DFT results

Calculations on Mg2RbAgF6 in P4/mmm (superlattice, 1/1 stacking) with PET-MAD-S 1.6+D3(BJ) (machine-learned potential) yield a shear modulus (VRH average) of 46.13 GPa, a Hill-averaged Young's modulus of 117.5 GPa, a Poisson's ratio (Voigt–Reuss–Hill average) of 0.274, a longitudinal wave velocity of the polycrystalline aggregate of 5.585 km/s, a speed of sound (shear waves, polycrystal) of 3.117 km/s and a θ_D^el of 445.8 K.
With DFT-LDA, we obtain for cubic BaZrO3 in Pm-3m (remark: doubtful: it includes the strain energy of another functional's geometry) an enthalpy of formation of -3.7 eV per atom. Measurements on BaZrO3 (Pm-3m) find a formation enthalpy of -1779 kJ/mol (cubic perovskite, powder, 298.15 K, bomb calorimetry).
Calculations on FePdNiPt in P4/mmm (superlattice, 1/1 stacking) with MACE-MPA-0 (machine-learned potential) yield an enthalpy of formation of -0.1 eV per atom.
Calculations on an ultrathin sheet of CaCl2 (bilayer, parallel stacking, Cl over Ca) with optB88-vdW yield a VBM depth below vacuum of 8.1 eV.
Calculations on Hf3ZrC2N2 in Pm with LAK (remark: doubtful: it includes the strain energy of another functional's geometry) yield an enthalpy of formation of -1.5 eV per atom.
With optB88-vdW, we obtain for Pd2SiGe in P2_1/c (superlattice, 2/2 stacking) an average DOS within approximately ±0.4 eV of the Fermi level of 0.312 states/eV per atom.
Calculations on HfZrSn2O8 in P-1 (superlattice, 1/1 stacking) with SevenNet-0 (machine-learned potential) yield an enthalpy of formation of -2.5 eV per atom.
With MACE-MPA-0 (machine-learned potential), we obtain for Ta2Nb4C3N3 in Pc (2 + 2 superlattice) a shear modulus (VRH average) of 111.8 GPa and a Hill-averaged Young's modulus of 300.7 GPa.
Calculations on SbAlNAs in P3m1 with MS2 (remark: doubtful) yield an average DOS within approximately ±0.4 eV of the Fermi level of 0.132 states/eV per atom.
Calculations on Hf2GeSiO8 in I-4 with DFT (PBEsol) yield an enthalpy of formation of -3.0 eV per atom.
Calculations on a sheet of SnS2 (two layers, turned 180°, S over a deeper S) with DFT-LDA yield an EA of 5.5 eV.
Calculations on an ultrathin sheet of MoTe2 (parallel bilayer, Te-on-Te stacking) with rev-vdW-DF2 yield a theoretical VBM–CBM gap of 1.0 eV.
With hybrid DFT (HSE06), we obtain for an ultrathin sheet of TiS2 an EA of 5.5 eV.
With DFT-LDA, we obtain for MnFeCo2 in Immm a magnetic moment of 2.0 μB/atom.
With DFT (PBE), we obtain for InAlPBi in P3m1 a mass density of 5.426 g/cc, an average nearest-neighbour interatomic distance of 2.615 Å, a unit cell dimension a of 4.284 Å, a cell parameter along the c axis of 7.351 Å and an avg. distance from Bi to its 4 NNs of 2.829 Å.
Calculations on an ultrathin sheet of SnTe2 with PBE+D3 yield a workfunction of 4.8 eV.
With PET-OMAD-S (machine-learned potential), we obtain for an ultrathin sheet of MoSeTe (remark: doubtful: it includes the strain energy of another functional's geometry) an enthalpy of formation of -0.4 eV per atom.
Calculations on AlInGaSb3 in P-4m2 (1 + 1 superlattice) with DFT (PBE) yield a cell volume per atom of 32 A^3/atom.
With DFT (r2SCAN), we obtain for CsSnClIBr in P4/mmm (superlattice, 1/1 stacking) an enthalpy of formation of -1.4 eV per atom.
Calculations on an ultrathin sheet of In2Te3 (bilayer, 0° twist, Te over deeper-lying Te) with PBE+D3(BJ) yield a unit cell dimension a of 4.266 Å, an average nearest-neighbour interatomic distance of 2.936 Å, a thickness between the outermost atoms of 16.31 Å and an interlayer separation d (center to center) of 9.397 Å.
With EAM (force field), we obtain for Fe2Co2PdPtNi2 in R3m (superlattice, 1/1 stacking) a compression modulus of 163 GPa.
Calculations on TiTaNbC3 in P3m1 with DFT (PBE) yield an average DOS within approximately ±0.4 eV of the Fermi level of 0.313 states/eV per atom.
With rSCAN, we obtain for an ultrathin sheet of TaS2 an average DOS within approximately ±0.2 eV of the Fermi level of 0.725 states/eV per atom.
Calculations on ZrSnSe2S2 in Cm (superlattice, 1/1 stacking) with PBE+D3(BJ) yield an average DOS within approximately ±0.4 eV of the Fermi level of 0.194 states/eV per atom.